{"compound": "AuBe", "space_group": "P213", "system": "(001) surface, 9.3 Å film", "method": "DFT-LDA", "theoretical electronic band gap [eV]": 0.00, "experimental value": "bulk AuBe (P213): band gap = 0 eV (a metal, no gap)"}
{"compound": "CuGaW2O8", "space_group": "C2/c", "method": "DFT (PBEsol)", "heat of formation [eV per atom]": -1.89}
{"compound": "AsFeGaMn (001)", "space_group": "P2_1, #4", "system": "film 14.0 angstroms in thickness", "method": "DFT-LDA", "magnetic moment [μB per atom]": 0.91}
{"compound": "RhCuAl4", "space_group": "I422", "method": "PET-OMAD-S (machine-learned potential)", "polycrystalline shear modulus in the Voigt-Reuss-Hill approximation [GPa]": 17.28, "Young's modulus (Voigt–Reuss–Hill average) [GPa]": 49.37, "single-crystal elastic constant C11 [GPa]": 136.8, "single-crystal elastic constant C12 [GPa]": 134.0, "single-crystal elastic constant C13 [GPa]": 77.77, "single-crystal elastic constant C33 [GPa]": 179.0}
{"compound": "PtSTe", "space_group": "P3m1, #156", "system": "Cl_{Te} defect, 1 of 9 replaced", "method": "PET-MAD-S 1.6 (machine-learned potential)", "remark": "doubtful: it relaxed to a cell whose proportions differ from the given one's by over 8%", "substitutional energy [eV]": 0.33}
{"compound": "R8 Ge", "space_group": "R-3", "system": "(11-20) surface, 7.4 Å film, hydrogen-capped", "method": "DFT (PBE)", "ionization potential [eV]": 4.54}
{"compound": "zinc-blende ZnSe", "space_group": "F-43m", "system": "(110) surface, 5.9 Å film", "method": "revPBE", "remark": "doubtful: it includes the strain energy of another functional's geometry", "E_surf [J/m²]": 0.21, "experimental value": "surface energy = 0.6 J/m² ((110) face, fracture energy, fracture experiments)"}
{"compound": "hafnium(IV) silicate (010)", "space_group": "Cmmm, #65", "system": "film 6.6 angstroms in thickness", "method": "r2SCAN meta-GGA", "ionization potential [eV]": 7.61}